1. FeKSiO<sub>4</sub> [Cc]: r2SCAN+U density ρ 2.91 g/cm^3, energy relative to competing phases -13 meV per atom
2. Ga<sub>2</sub>In<sub>2</sub>FeZnO<sub>7</sub>N [P3m1]: r2SCAN+U B<sub>0</sub> 184 GPa
3. PO<sub>2</sub> [Pmn2<sub>1</sub>]: r2SCAN+rVV10 B<sub>0</sub> 47 GPa
4. Mg<sub>2</sub>LaAsS<sub>5</sub> [P-1]: r2SCAN+rVV10 density ρ 3.76 g/cm^3, energy relative to competing phases 48 meV per atom, energy of cohesion 4.40 eV/atom
5. Zr<sub>2</sub>AlSe<sub>6</sub> [C2/m]: r2SCAN+rVV10 heat of formation -1.3 eV/atom
6. Bi<sub>2</sub>YSbTe<sub>6</sub> [P2<sub>1</sub>/m]: r2SCAN+rVV10 density ρ 7.09 g/cm^3, energy relative to competing phases 72 meV per atom, energy of cohesion 3.24 eV/atom
7. SnIn<sub>3</sub>Fe<sub>3</sub>CoO<sub>12</sub> [R3]: r2SCAN+U density ρ 6.44 g/cm^3, energy relative to competing phases 43 meV per atom
8. TiZrO<sub>4</sub> [C2]: r2SCAN+U calculated band-gap energy 3.0 eV; vs expt.: TiZrO4 (alloy, Pbcn): band gap 3.65 eV (diffuse reflectance at room temperature)
9. Rb<sub>2</sub>SiP<sub>2</sub> [Ibam]: LAK average volume per atom 30 Å3/atom
10. ScAsO4 [I41md]: DD-r2SCANH with spin-orbit coupling DD-r2SCANH minimum direct gap minus fundamental gap 0.00 eV
11. Ta<sub>3</sub>FeO<sub>6</sub>F<sub>6</sub> [P-1]: r²SCAN B<sub>0</sub> 27 GPa
12. GeTeSe [P3m1]: r2SCAN+rVV10 heat of formation 0.0 eV/atom
13. MnTi<sub>3</sub>C<sub>2</sub> [P6<sub>3</sub>/mmc], double counting: fixed, bands: r2scan, kelvin: 600: r2SCAN+DMFT at 600 K with a fixed double counting, paramagnetic charge gap of the paramagnetic DMFT solution 0.0 eV, instantaneous local moment (DFT+DMFT) 3.46 Bohr magnetons
14. FeRuO4 [P21/c]: r²SCAN maximum magnetic moment on an individual atom 3.61 Bohr magnetons, μ<sub>0M</sub> 0.00 T, ferromagnetic stabilization energy relative to the lowest competing magnetic order -36 meV per magnetic atom
15. InScS<sub>2</sub> [P2<sub>1</sub>/m]: r2SCAN+rVV10 magnetic moment per atom 0.0 Bohr magnetons per atom
16. BeHgSe<sub>2</sub> [R3m]: r2SCAN+rVV10 density ρ 6.79 g/cm^3, energy relative to competing phases 132 meV per atom, energy of cohesion 2.97 eV/atom
17. Ni<sub>2</sub>Mn<sub>2</sub>SiAs [R3m], double counting: fixed, kelvin: 600: r2SCAN+DMFT at 600 K with a fixed double counting, paramagnetic charge gap of the paramagnetic DMFT solution 0.0 eV, maximum single-axis long-lived local moment of the paramagnetic phase from DMFT 3.35 Bohr magnetons, maximum instantaneous local moment along a single axis (DMFT) 3.57 Bohr magnetons
18. AlGe<sub>2</sub>N<sub>3</sub> [Cc]: r²SCAN magnetic moment per atom 0.0 Bohr magnetons per atom
19. MnAl2VSe5 [P3m1]: r²SCAN heat of formation -1.0 eV/atom
20. Fe<sub>2</sub>BaGeSe<sub>6</sub> [P3<sub>2</sub>]: r²SCAN maximum magnetic moment on an individual atom 3.42 Bohr magnetons, μ<sub>0M</sub> 0.00 T, ferromagnetic stabilization energy relative to the lowest competing magnetic order -415 meV per magnetic atom
21. BaCo2SnN2 [P-1]: r²SCAN density ρ 6.02 g/cm^3, energy relative to competing phases 82 meV per atom, energy of cohesion 4.32 eV/atom, DOS at the Fermi level 0.50 per eV per atom
22. Ti4Si [C2/m]: r²SCAN (remark: the magnetic order is undecided) magnetic moment per atom 0.0 Bohr magnetons per atom
23. La4SbO4I [C2/m]: r²SCAN heat of formation -3.1 eV/atom
24. Nb3Fe2CoC [Fd-3m], double counting: fixed, bands: pbesol, kelvin: 600: PBEsol+DMFT at 600 K with a fixed double counting, paramagnetic charge gap of the paramagnetic DMFT solution 0.0 eV, mass enhancement m*/m from DFT+DMFT 1.70, γ per formula unit (DMFT) 34.3 mJ/(mol K²), maximum single-axis long-lived local moment of the paramagnetic phase from DMFT 0.90 Bohr magnetons, maximum instantaneous local moment along a single axis (DMFT) 2.08 Bohr magnetons
25. ZrMgN<sub>2</sub> [R-3m]: diffusion Monte Carlo on cohesion (with LDA's fixed nodes, against r2SCAN) DMC correction to E<sub>coh</sub> 0.05 eV/atom
26. CaTi5Ag [P21/m]: r²SCAN maximum magnetic moment on an individual atom 0.77 Bohr magnetons, μ<sub>0M</sub> 0.00 T, abs(P(E<sub>F</sub>)) 0.00 %
27. GaAuBaSe<sub>3</sub> [Pccn]: r²SCAN density ρ 6.36 g/cm^3, energy relative to competing phases 34 meV per atom, energy of cohesion 3.79 eV/atom
28. Au<sub>3</sub>PdTi [Cm]: r²SCAN calculated band-gap energy 0.0 eV
29. Hf2SnO6 [Pca21]: r2SCAN+rVV10 magnetic moment per atom 0.0 Bohr magnetons per atom
30. Tc3Mn3Sn2 [Amm2]: r²SCAN average volume per atom 16 Å3/atom
31. TaZrN<sub>3</sub> [P6/mmm]: r²SCAN density ρ 6.90 g/cm^3, energy relative to competing phases 190 meV per atom, energy of cohesion 6.93 eV/atom, DOS at the Fermi level 0.16 per eV per atom
32. SrSn2Se5 [C2/c]: r²SCAN density ρ 5.23 g/cm^3, energy relative to competing phases 45 meV per atom, energy of cohesion 3.49 eV/atom